First-principles data

## ordered Sn0.375Si0.125Ge0.5 [#8]
PET-OMAD-S (machine-learned potential) results
remark: without LO-TO splitting
highest zone-center phonon: 328 cm-1

## L12 PtNi3 [Pm-3m], +1.5% biaxial strain in the (001) plane, other dimensions held
PET-OMat-S (machine-learned potential) results
remark: without LO-TO splitting
highest zone-center phonon: 238 cm-1

## NiAs-type magnesium selenide, under biaxial strain of -1.5% in the (0001) plane
GGA-PBEsol results
remark: without LO-TO splitting
highest zone-center phonon: 373 cm-1

## Lu2Al2GaN5 (lutetium aluminum gallium nitride) [#166]
SevenNet-l3i5 (machine-learned potential) results
remark: without LO-TO splitting
highest zone-center phonon: 769 cm-1

## Y3InN (yttrium indium nitride) [#221], (001)-plane biaxial strain: +2.25%, cell clamped out of plane
BEEF-vdW results
remark: without LO-TO splitting
highest zone-center phonon: 384 cm-1

## BeS [P4/nmm]
r2SCAN+D3(BJ) results
remark: without LO-TO splitting
highest zone-center phonon: 695 cm-1

## indium(III) antimonide-IV [#63]
HSE12s results
remark: without LO-TO splitting
highest zone-center phonon: 156 cm-1
measured: InSb (F-43m): highest zone-centre phonon = 179.5 cm⁻¹ (300 K, THz-TDS and far-FTIR reflectivity)

## YPtAu2 intermetallic [#139]
GGA-PBEsol results
remark: without LO-TO splitting
highest zone-center phonon: 183 cm-1

## ordered WIn0.5Ga0.5O4 [#44], 3 GPa
GGA-PBEsol results
remark: without LO-TO splitting
highest zone-center phonon: 777 cm-1

## SrAgBi intermetallic [#186]
LDA results
remark: without LO-TO splitting
highest zone-center phonon: 146 cm-1

## Sr2CaTe3 (strontium calcium telluride) [#164]
r²SCAN results
remark: without LO-TO splitting
highest zone-center phonon: 199 cm-1

## TaB [Cmcm]
PET-OMAD-S (machine-learned potential) results
remark: without LO-TO splitting
highest zone-center phonon: 604 cm-1